First-principles data

strontium tetraborate (space group No. 31) by PBEsol ΔSCF, scaled to measurement -> est. first 4f-to-5d transition energy of Ce(III) in absorption 4.37 eV
Ba2MgO3 (space group C2/c) by r2SCAN+U ΔSCF, scaled to measurement -> est. first 4f-to-5d transition energy of Ce(III) in absorption 3.04 eV
Ba4B11O20F (space group Cmc21) by r2SCAN+U ΔSCF, scaled to measurement -> est. first 4f-to-5d transition energy of Ce(III) in absorption 4.04 eV
BaGdCl5 (space group No. 15) by r2SCAN+U ΔSCF, scaled to measurement -> est. first 4f-to-5d transition energy of Ce(III) in absorption 3.56 eV
Ba2SiSe4 (space group No. 11) by PBEsol ΔSCF, scaled to measurement -> est. first 4f-to-5d transition energy of Ce(III) in absorption 3.20 eV
cuspidine-type Gd4Ga2O9 by PBEsol ΔSCF, scaled to measurement -> est. first 4f-to-5d transition energy of Ce(III) in absorption 3.23 eV
RbGdCdSe3 (space group Cmcm) by r2SCAN+U ΔSCF, scaled to measurement -> est. first 4f-to-5d transition energy of Ce(III) in absorption 2.72 eV
Ca7TaSi4O17F (space group No. 7) by r2SCAN+U ΔSCF, scaled to measurement -> est. first 4f-to-5d transition energy of Ce(III) in absorption 3.36 eV
Ba3SrSb2O9 (space group No. 176) by r2SCAN+U ΔSCF, scaled to measurement -> est. first 4f-to-5d transition energy of Ce(III) in absorption 3.25 eV
GGG (gadolinium gallium garnet) by PBEsol ΔSCF, scaled to measurement -> est. first 4f-to-5d transition energy of Ce(III) in absorption 2.87 eV
LiYSiO4 (space group No. 14) by PBEsol ΔSCF, scaled to measurement -> est. first 4f-to-5d transition energy of Ce(III) in absorption 3.78 eV
yttrium metaphosphate (space group No. 9) by r2SCAN+U ΔSCF, scaled to measurement -> est. first 4f-to-5d transition energy of Ce(III) in absorption 4.20 eV
La4Al2O9 (space group No. 14) by r2SCAN+U ΔSCF, scaled to measurement -> est. first 4f-to-5d transition energy of Ce(III) in absorption 3.12 eV
Rb2CaH4 (space group No. 139) by PBEsol ΔSCF, scaled to measurement -> est. first 4f-to-5d transition energy of Ce(III) in absorption 2.32 eV
Sr2Ca(PO4)2 (space group No. 166) by r2SCAN+U ΔSCF, scaled to measurement -> est. first 4f-to-5d transition energy of Ce(III) in absorption 4.48 eV
LaAg(CO3)2 (space group No. 15) by PBEsol ΔSCF, scaled to measurement -> est. first 4f-to-5d transition energy of Ce(III) in absorption 3.72 eV
BaMg2Ga2N4 (space group Cm) by PBEsol ΔSCF, scaled to measurement -> est. first 4f-to-5d transition energy of Ce(III) in absorption 2.57 eV
Sr3(BO3)P (space group P63/mmc) by r2SCAN+U ΔSCF, scaled to measurement -> est. first 4f-to-5d transition energy of Ce(III) in absorption 2.63 eV
Y3Si6N11 (space group P4bm) by PBEsol ΔSCF, scaled to measurement -> est. first 4f-to-5d transition energy of Ce(III) in absorption 2.29 eV
SrSCl (space group No. 71) by PBEsol ΔSCF, scaled to measurement -> est. first 4f-to-5d transition energy of Ce(III) in absorption 2.97 eV
La3Al5O12 (space group No. 230) by PBEsol ΔSCF, scaled to measurement -> est. first 4f-to-5d transition energy of Ce(III) in absorption 2.30 eV
Sr3Zr2O7 (space group I4/mmm) by PBEsol ΔSCF, scaled to measurement -> est. first 4f-to-5d transition energy of Ce(III) in absorption 3.38 eV
barium fluorosilicate (space group No. 166) by r2SCAN+U ΔSCF, scaled to measurement -> est. first 4f-to-5d transition energy of Ce(III) in absorption 5.60 eV
alpha'-strontium orthosilicate by r2SCAN+U ΔSCF, scaled to measurement -> est. first 4f-to-5d transition energy of Ce(III) in absorption 3.96 eV